Simulation summary

With PBE0, we obtain for K4Na2SbBi (P-6m2) (-2.4% uniaxial strain along [1-100]) a calculated E_gap of 1.19 eV.
With r²SCAN, we obtain for VTeS (P2/m) (spins alternating (010) planes) a net magnetic moment μ of 0.02 μ_B/atom.
Calculations on Cu3TiHf (P4mm) with GGA-PBEsol yield a N(E) within ~0.2 eV of EF of 0.510 states/eV per atom, a degree of spin polarisation around EF of 1.09 % and a highest spin magnetic moment among all atomic sites of 0.244 Bohr magnetons.
Calculations on GaSn3 (Pm-3m) with HSE yield a N(E) within ~0.2 eV of EF of 0.492 states/eV per atom, an elastic constant C11 of 45.06 GPa, an elastic constant C12 of 53.00 GPa and an elastic constant C44 of 10.28 GPa.
With LDA+U, we obtain for BeZn3TeS3 (Imm2) (Cm order with 42% unlike pairs) a conduction-band effective mass of 0.26 m0.
Experimentally, unstrained LiNbO3 (R3c) has a smallest direct gap of 3.9 eV (single crystal, 298 K, direct transition). Calculations on ferroelectric lithium metaniobate (R3c) (+2.25% shear strain between [0001] and [11-20]) with HSE yield a calculated Eg^dir of 5.057 eV, a strain energy per atom of 0.960 meV atom⁻¹ and a shear stress of 1.337 GPa.
Calculations on zincblende SiSn with GGA-PBEsol yield a ΔEf of 0.14 eV per atom.
Calculations on Ge7Si (P-4m2) (-0.8% biaxial strain in the (001) plane) with DFT-LDA yield a calculated E_gap of 0.15 eV.
With HSE06+D3, we obtain for SnGe2SSe5 (Cm) (+0.8% biaxial strain in the (001) plane) a maximum distance from Se to its first-shell neighbors of 2.694 angstrom and a strain component in the direction normal to (001) of -0.598 %.
With PBEsol+SOC, we obtain for Pb2VTiS8 (P-3m1) a net magnetic moment μ of 0.09 μ_B/atom.
Calculations on C6H12N2S4 (P-1) (at 2 GPa) with HISS yield a calculated E_gap of 1.30 eV.
With MS-B86bl, we obtain for Nb3Hf3N4O6 (Amm2) (remark: doubtful: it includes the strain energy of another functional's geometry) a ΔEf of -2.08 eV per atom.
Calculations on Zn2CoSc3 (P4/mmm) with DFT-LDA yield a ΔEf of -0.39 eV per atom.
With r²SCAN, we obtain for TaZr5 (P-62m) a ΔEf of 0.10 eV per atom.
Calculations on Ga2CuNi3Hf2 (P3m1) with r²SCAN yield a lattice parameter along the a axis of 4.070 angstrom, a lattice constant c of 7.957 angstrom, a ρ of 10.71 g/cc, an average nearest-neighbour interatomic distance of 2.489 angstrom, a minimum first-shell distance around Ni of 2.406 angstrom and a maximum distance from Ni to its first-shell neighbors of 2.730 angstrom.
Calculations on SrHOBr (P63mc) with HSE yield a conduction-band effective mass of 0.36 m0.
Calculations on PdMgBN (P4/nmm) with r²SCAN yield a ρ of 5.364 g/cc, an average nearest-neighbour interatomic distance of 1.738 angstrom, a lattice parameter along the a axis of 3.668 angstrom, a lattice constant c of 7.157 angstrom and an average distance from the Mg site to its 5 nearest neighbors of 2.482 angstrom.
Calculations on RhCdF6 (R-3) with vdW-DF-C09 yield a calculated E_gap of 0.00 eV.
With HSE, we obtain for alpha′-InAg3 (Pm-3m) a calculated E_gap of 0.00 eV.
With GGA-PBEsol, we obtain for Ni4Sn3Sb (Pmm2) a N(E) within ~0.4 eV of EF of 0.475 states/eV per atom.
With rev-vdW-DF2, we obtain for Ge3Pb2C3 (P-6m2) a V/N of 22.5 Å³/atom.
Calculations on GaBN2 (P-4m2) with HSE yield a calculated E_gap of 4.42 eV.
When C15Bi2O15W3 (P-1) is measured, the volume is 17.61 Å³/atom (diffraction). Calculations on C15Bi2O15W3 (P-1) with rVV10 yield a V/N of 17.1 Å³/atom.
With GGA-PBEsol, we obtain for IrBaGeO6 (P312) (remark: doubtful) a V/N of 14.5 Å³/atom.